Computed values

Ca$_{2}$(CN$_{2}$)Te in P2/m by HSE06 -> calculated lowest direct bandgap 2.04 eV
cubic LaAlO3 in Pm-3m by HSE06 -> calculated band gap E$_{g}$ 4.86 eV [experiment: LaAlO3 (R-3c): band gap 5.6 eV (single crystal, optical measurement)]
CeHf$_{2}$O$_{6}$ in I4/mmm by r2SCAN+U -> ΔH$_{f}$ -3.75 eV/atom
MnCrO$_{2}$(OH)$_{2}$ in Fdd2 by r2SCAN+U -> magnetic moment 0.12 Bohr magnetons per atom